| Crystal | Theory | Remark | Highest Γ-point phonon frequency [1/cm] | observed |
|---|---|---|---|---|
| NaCl-type ILi | HSE06+D3 | without LO-TO splitting | 174 | ILi (Fm-3m): highest zone-centre phonon = 144 cm⁻¹ (film, far-infrared transmission) |